PdCrO2 in R-3m by SCAN => formation energy from the elements -1.76 eV atom⁻¹
PdGa in P213 by r2SCAN+D4 => formation energy from the elements -0.68 eV atom⁻¹; vs experiment: formation enthalpy -143 kJ/mol (give or take 0.024, by high-temperature direct synthesis calorimetry)
spinel-type potassium tetracyanomercurate by BLYP => formation energy from the elements -0.04 eV atom⁻¹; vs experiment: formation enthalpy -32.2 kJ/mol
antimony sulfobromide (SbSBr) in Pnma by r²SCAN => formation energy from the elements -0.51 eV atom⁻¹
α-P4S3 in Pnma by r2SCAN+D4 => formation energy from the elements -0.15 eV atom⁻¹; vs experiment: formation enthalpy -155 kJ/mol, or -0.229 eV/atom (298 K, relative to red phosphorus)
Cs2W3O9(TeO3) in P63 by vdW-DF2 => formation energy from the elements -2.33 eV atom⁻¹
BaV2O6·H2O in P212121 by revPBE+D3 => formation energy from the elements -2.13 eV atom⁻¹
C14 zirconium dialuminide in P63/mmc by HSEsol => formation energy from the elements -0.62 eV atom⁻¹; vs experiment: formation enthalpy -169 kJ/mol, or -0.584 eV per atom (give or take 0.023, at 298 K, by solution calorimetry)